With r2SCAN meta-GGA, we obtain for half-Heusler lithium magnesium nitride (remark: without LO-TO splitting) an ω<sub>max</sub>(Γ) of 498 cm-1.

Calculations on BaSrTe<sub>2</sub>S<sub>6</sub> in R3 with r2SCAN meta-GGA yield a magnetic moment of 0.00 μB/atom.

Calculations on rubidium tribromide in Cmc2<sub>1</sub> with r²SCAN+rVV10 yield a magnetic moment of 0.00 μB/atom.

Calculations on Pb2WO5 in C2/m with HSE06 hybrid DFT yield a calculated band gap E<sub>g</sub> of 3.99 eV. In the lab, it shows a band gap of 3.9 eV (powder, UV/Vis reflectance absorption edge).

Calculations on sodium sulfide in P6<sub>3</sub>mc with DFT (PBEsol) yield a magnetic moment of 0.00 μB/atom.

With HSE06 hybrid DFT, we obtain for trirutile-type Al<sub>2</sub>TeO<sub>6</sub> a calculated band gap E<sub>g</sub> of 4.29 eV.

With r²SCAN+rVV10, we obtain for In4TeSe5 in P1 a cell volume per atom of 30.3 Å3/atom.

With PBEsol, for the best-conducting or the mean polarisation, we obtain for Ba<sub>3</sub>Nb<sub>2</sub>O<sub>7</sub> in I4/mmm (wavelength: 633, thickness: 200) a lowest plasmon energy (best-conducting or mean polarization) of 1.91 eV.

With r2SCAN meta-GGA, we obtain for GePS in Cmcm (remark: without LO-TO splitting) an ω<sub>max</sub>(Γ) of 458 cm-1.

Calculations on SrPb<sub>2</sub>F<sub>6</sub> in Immm with HSE06 hybrid DFT yield a calculated band gap E<sub>g</sub> of 5.87 eV.

Calculations on ScAsTe in P4/nmm with phonons alone in r²SCAN, at 300 K yield a mean free path of conduction electrons at 300 K with the r2SCAN meta-GGA of 4.3 nm.

Calculations on Bi<sub>2</sub>Mg<sub>4</sub>Te<sub>3</sub>I<sub>2</sub> in P-3m1 with optB86b-vdW yield a formation energy from the elements of -0.74 eV per atom.

With r2SCAN meta-GGA, we obtain for Mg<sub>2</sub>RhSb in F-43m a calculated density of 6.35 g/cm3, a cohesive energy (E<sub>coh</sub>) of 3.13 eV per atom and a density of states at the Fermi level of 0.199 per eV per atom.

Calculations on rhombohedral gallium fluoride with r2SCAN meta-GGA (remark: without LO-TO splitting) yield an ω<sub>max</sub>(Γ) of 663 cm-1.

Calculations on copper(I) vanadate in Cm with r2SCAN meta-GGA yield a formation energy from the elements of -1.36 eV per atom.

With HSE06 hybrid DFT, we obtain for ordered Hg<sub>0.5</sub>Zn<sub>0.5</sub>I<sub>2</sub> in P-4m2 a calculated band gap E<sub>g</sub> of 2.50 eV.

With r²SCAN+rVV10, we obtain for HfNF in Pmmn a static relative permittivity of 24.2.

Calculations on cesium tin bromide in Cmcm with r²SCAN+rVV10 with independent particles and HSE06's gap yield an independent-particle electronic dielectric constant of 4.65, a polarization-dependent absorption edge shift of 0.67 eV, a photovoltaic efficiency limit for an absorber thickness of 500 nm of 8.9 % and an absorption coefficient at 589 nm of 0.00 per μm.

Calculations on Rb<sub>2</sub>H<sub>2</sub>TeSe in C2/m with r²SCAN+rVV10 yield a cell volume per atom of 27.1 Å3/atom.

With r²SCAN+rVV10, we obtain for sodium tetrafluoroberyllate in R-3 a magnetic moment of 0.00 μB/atom.

With r²SCAN, from the optical spectrum, we obtain for YMgAl in P-62m (wavelength: 532, thickness: 10) a Drude plasma energy ħω_p of 1.81 eV.

With r²SCAN+rVV10, we obtain for Ti<sub>2</sub>In<sub>5</sub> in P4/mbm a calculated density of 7.47 g/cm3, an E<sub>compound</sub> − E<sub>competing</sub> phases of -96 meV/atom, a cohesive energy (E<sub>coh</sub>) of 3.56 eV per atom and a density of states at the Fermi level of 0.38 per eV per atom.

Calculations on Zr<sub>3</sub>ZnAl in P2<sub>1</sub>3 with a learned potential, on a structure that the potential relaxed and DFT didn't yield a V<sub>MLIP</sub> (MLIP-relaxed geometry, not DFT-relaxed) of 19.40 Å3/atom, a MLIP formation energy (MLIP-relaxed structure, no DFT relaxation) of -0.254 eV per atom and a MLP-predicted formation energy with respect to competing phases for a structure relaxed by the MLP only, without DFT of 95 meV/atom.

With anisotropic Eliashberg theory in r²SCAN, we obtain for Ir<sub>3</sub>Te<sub>5</sub>Se in P31m a superconducting transition temperature from anisotropic Eliashberg theory with the r2SCAN functional of 6.6 K.